Calculations on β-cobalt aluminide with AM05 (remark: doubtful) yield an electronic DOS in a window of about ±0.4 eV centered on the Fermi energy of 0.417 states/eV per atom.

When AlGa2N3 (alloy, P63mc) is measured, the band gap is 4.09 eV (film, photoluminescence peak). With HSEsol, we obtain for AlGa2N3 in P-3m1, trigonal a computed band gap of 2.7 eV.